Computed values

## TaWV$_2$Se$_8$ (No. 44), FM
DFT (r2SCAN) results
electronic density of states near the Fermi level (within about 0.4 eV): 0.332 states/eV per atom
degree of spin polarisation around E$_F$: 1.29 %
maximum atom-resolved spin moment: 1.122 μB

## La3Pt3Bi4 (I-43d)
AM05 results
electronic density of states near the Fermi level (within about 0.4 eV): 0.814 states/eV per atom

## CdHgSSe (No. 156), biaxially strained by -2.4% in the (0001) plane
MACE-MPA-0 (machine-learned potential) results
E$_{strained}$ − E$_{unstrained}$: 7.731 meV atom⁻¹
mean in-plane stress σ$_∥$ (positive = tensile): -1.835 GPa

## Ca4ZnTe4S (Immm)
PET-MAD-S 1.6 (machine-learned potential) results
frequency of the lowest Γ-point optical mode (negative values denote imaginary frequencies): -132.2 cm-1

## C$_5$H$_{12}$Cl$_2$N$_2$Pd (No. 19), P = 4.5 GPa
r2SCAN+rVV10 results
remark: doubtful: two programs disagree under rVV10
unit-cell parameter c: 11.51 Å
expt.: C5H12Cl2N2Pd (P212121): a = 7.213, b = 10.595, c = 11.664 Å (150 K, diffraction, on the paper's own axes)

## HfPdFeGa (No. 119), +1.2% shear deformation between [001] and [110]
DFT (r2SCAN) results
net magnetization: 0.00 μB per atom

## RuAgF6 (R-3), +1.2% uniaxial strain along [0001]
hybrid DFT (HSE06) results
remark: doubtful: the cell may not be fully relaxed
E$_{strained}$ − E$_{unstrained}$: -0.021 meV atom⁻¹

## AuRhSe2 (P63/mmc), +4.5% shear strain between [0001] and [11-20]
DFT-PBEsol results
E$_{strained}$ − E$_{unstrained}$: 1.651 meV atom⁻¹
shearing stress (τ): 0.549 GPa

## MoP$_2$ (No. 36), -1.5% uniaxial deformation along [100]
DFT (r2SCAN) results
electronic density of states near the Fermi level (within about 0.2 eV): 0.148 states/eV per atom
E$_{strained}$ − E$_{unstrained}$: 2.967 meV atom⁻¹
σ (uniaxial, tension positive): -4.353 GPa

## In$_6$PAs$_2$Sb$_3$ (No. 8)
DFT-PBEsol results
V/N: 30.8 A^3/atom

## Fe$_5$Co$_6$In (No. 71), biaxially strained by -1.6% in the (001) plane
DFT (r2SCAN) results
net magnetization: 2.08 μB per atom

## HfZr$_5$C$_6$ (No. 12), biaxially strained by +2.25% in the (100) plane
DFT-PBEsol results
electronic density of states near the Fermi level (within about 0.4 eV): 0.163 states/eV per atom
E$_{strained}$ − E$_{unstrained}$: 18.50 meV atom⁻¹
mean in-plane stress σ$_∥$ (positive = tensile): 10.51 GPa

## ZrTi$_6$Sn$_4$ (No. 166), biaxially strained by +2% in the (0001) plane
DFT-PBEsol results
V/N: 19.3 A^3/atom

## CrRh$_3$ (No. 221), +3.6% [111] uniaxial strain, lateral dimensions fixed
SevenNet-0 (machine-learned potential) results
E$_{strained}$ − E$_{unstrained}$: 19.25 meV atom⁻¹
σ (uniaxial, tension positive): 11.68 GPa

## NbCr3Al2C2 (P3m1)
DFT (r2SCAN) results
crystallographic density D$_x$: 5.729 g/cm3
⟨d$_{NN}$⟩: 2.160 Å
a: 2.904 Å
unit-cell parameter c: 12.97 Å
Nb-site bond length averaged over the 3 nearest neighbours: 2.174 Å

## gamma-Cu3Sn (Fm-3m), at 12 GPa
PBEsol+D3(BJ) results
calculated band-gap energy: 0.00 eV
expt.: Cu3Sn (Cmcm) at ambient pressure: band gap = 0 eV (metallic, no gap)

## TaWV2GeSi (Pm)
DFT (r2SCAN) results
electronic density of states near the Fermi level (within about 0.4 eV): 0.536 states/eV per atom

## CoMn (P-3m1)
PET-OMat-S (machine-learned potential) results
enthalpy of formation: 0.02 eV/atom

## BaLaAuTe3 (Cmcm)
SevenNet-0 (machine-learned potential) results
frequency of the lowest Γ-point optical mode (negative values denote imaginary frequencies): 19.05 cm-1

## C$_6$H$_{18}$Cr$_2$N$_{12}$ (No. 148)
optB86b-vdW results
maximum atom-resolved spin moment: 2.907 μB

## Fe$_3$Mn (No. 10)
PET-OMat-S (machine-learned potential) results
remark: without LO-TO splitting
highest optical phonon frequency at Γ: 313 cm-1

## Zn4Ag4Bi3Sb (I4mm)
DFT (r2SCAN) results
remark: doubtful: it relaxed to a cell whose proportions differ from the given one's by over 8%; without LO-TO splitting
highest optical phonon frequency at Γ: 145 cm-1

## KLaTi$_2$O$_6$ (No. 38)
BLYP results
remark: doubtful: it includes the strain energy of another functional's geometry
enthalpy of formation: -3.21 eV/atom

## AuGeSb (No. 216), +1% uniaxial deformation along [110]
r2SCAN-L results
electronic density of states near the Fermi level (within about 0.2 eV): 0.279 states/eV per atom
average Fermi velocity: 7.281 10⁵ m/s
E$_{strained}$ − E$_{unstrained}$: 0.221 meV atom⁻¹
σ (uniaxial, tension positive): 0.279 GPa

## CoPd$_2$PtGe$_8$ (No. 5)
hybrid DFT (HSE06) results
remark: doubtful: it includes the strain energy of another functional's geometry
enthalpy of formation: -0.19 eV/atom

## Sc$_4$PtCo$_2$Ga (No. 166)
HSE12s results
remark: doubtful
V/N: 17.8 A^3/atom

## W3Pt (Pm-3n)
hybrid DFT (HSE06) results
electronic density of states near the Fermi level (within about 0.2 eV): 0.671 states/eV per atom

## PtCo$_2$CuAl$_4$ (No. 166), keeping the NiCo$_2$CuAl$_4$ lattice
OFR2 results
electronic density of states near the Fermi level (within about 0.2 eV): 0.288 states/eV per atom

## Ca$_2$MgCo$_2$ (No. 71)
hybrid DFT (HSE06) results
remark: doubtful
V/N: 24.2 A^3/atom

## CaLaBiZrO$_6$ (No. 146), keeping the SrLaBiZrO$_6$ lattice
DFT-PBEsol results
photon energy at which the absorption coefficient reaches 10 μm⁻¹: 3.900 eV
589 nm reflectivity: 16.68 %
optical constant n at 589 nm: 2.381
absorption index k at 589 nm: 0.000
optical constant n at 193 nm: 1.899
absorption index k at 193 nm: 1.647

## WMo$_2$S$_2$Se$_4$ (No. 8)
GFN1-xTB (tight binding) results
remark: doubtful: it relaxed to a cell whose proportions differ from the given one's by over 8%; without LO-TO splitting
highest optical phonon frequency at Γ: 379 cm-1

## Mg6O5Se (C2/m)
hybrid DFT (HSE06) results
V/N: 11.2 A^3/atom